Computed values

Compound  Symmetry  Case  lab value  Theory  Remark  Result
boron subarsenide (B6As)  -  B-site Ge (next to 6 B), 1 in 24  -  r2SCAN  doubtful: it includes the strain energy of another functional's geometry  substitutional energy 3.22 eV
(11-20) rhombohedral ZnHgSeTe surface  R3m  8.8 Å film  -  PBE  -  ⟨dNN⟩ 2.573 Å; film thickness (nucleus to nucleus) 7.632 Å; shortest interatomic contact 2.452 Å
tetragonal zirconium silicon sulfide (ZrSiS)  P4/nmm  under -2.4% of biaxial strain in the (001) plane  unstrained ZrSiS (tetragonal, P4/nmm): a = 3.55 Å  PBEsol  -  cell length a 3.438 Å; unit-cell parameter c 8.182 Å
tetragonal NiCo3Si8  I4/mmm  Ni-site Fe, 1 in 4  -  PBE  -  substitutional energy 0.50 eV
(0 1 0) monoclinic In2MgSb surface  Cm  8.2 Å film  -  PBEsol  -  E_vac − EF 3.97 eV
orthorhombic ZrHfSrBaO6  Pmmm  -  -  PBEsol  -  mean interatomic distance between strontium and its 12 nearest neighbouring atoms 2.918 Å
Ga4Te3S  -  sheet  -  r2SCAN  -  computed band gap 1.56 eV
hexagonal Bi2AuAgSr2  P-6m2  -  -  PBE  -  formation energy per atom -0.67 eV per atom
monoclinic Sn3Zr2HfN8  C2/m  -  -  PBEsol  -  mean interatomic distance between hafnium and its 6 nearest neighbouring atoms 2.177 Å; mean interatomic distance between zirconium and its 6 nearest neighbouring atoms 2.195 Å
(1 0 0) cubic germanium telluride surface  Fm-3m  18.0 Å film  -  PBEsol  doubtful: the cells may differ in a second way, such as a distortion that only some of them made, so their differences needn't come from the stated change  ionization energy 4.33 eV
InAlN2  P3m1  neutral Al vacancy (site 1 of 3), 36-atom cell  -  PBEsol  -  average outward relaxation of the first-neighbor shell around the defect 0.420 Å; displacement d_max of the most displaced host atom 0.482 Å
BaSr  Cmmm  -  -  PBEsol  -  formation energy per atom 0.00 eV per atom
CaCdO2  P4/mmm  neutral Cd-on-Ca antisite, 32-atom cell  undoped Cd0.5Ca0.5O (alloy, Fm-3m): optical gap = 2.83 eV  r²SCAN+D4  -  computed width of the largest electronic gap close to EF 0.922 eV; computed occupied-unoccupied gap 0.922 eV
WMo3P4Br4  -  free-standing 2D crystal  -  PBEsol  doubtful  ionization energy 3.45 eV
monoclinic Ge3SnSi2N8  Pm  -  -  PBE  -  density 4.742 g/cc; ⟨dNN⟩ 1.802 Å; cell length a 8.052 Å; b-axis length 3.097 Å; unit-cell parameter c 8.140 Å; interaxial angle β in the conventional cell 119.4 °
monoclinic ordered W0.75Mo0.25S2  Cm  -  -  PBE+D3(BJ)  -  mean interatomic distance between tungsten and its 6 nearest neighbouring atoms 2.405 Å
(10-10) hexagonal ScMg2 surface  P63/mmc  11.1 Å film  -  PET-OMAD-S (machine-learned potential)  -  E_surf 0.85 J m-2
(1 0 0) orthorhombic Mo2Nb surface  Fmmm  6.4 Å film  -  r2SCAN  doubtful: the cells may differ in a second way, such as a distortion that only some of them made, so their differences needn't come from the stated change  E_vac − EF 3.71 eV
(11-20) rhombohedral TiVCN surface  R3m  5.8 Å film  -  LDA  -  E_vac − EF 4.23 eV
In2Ga2AsP3  Fmm2  -  -  PBEsol  -  maximum zone-centre phonon frequency ω_max of the modelled cell 348.1 cm⁻¹; mixing energy relative to InGaAs2 and InGaP2 in the P-4m2 structure 3.526 meV atom⁻¹
Li3Zn  Fm-3m  As substituting for Zn, 1 in 8  -  r2SCAN  -  electronic density of states near the Fermi level (within about 0.4 eV) 0.355 states/eV per atom
rhombohedral PbSi7  R3m  -  -  PET-OMAD-S (machine-learned potential)  -  formation energy per atom 0.18 eV per atom
(11-20) hexagonal VNbN2 surface  P-6m2  4.3 Å film  -  PBE  -  ⟨dNN⟩ 2.008 Å; film thickness (nucleus to nucleus) 2.828 Å; shortest interatomic contact 1.929 Å
CuTi  -  (001)-cut slab, about 12 Å thick  -  PW91  -  E_vac − EF 4.15 eV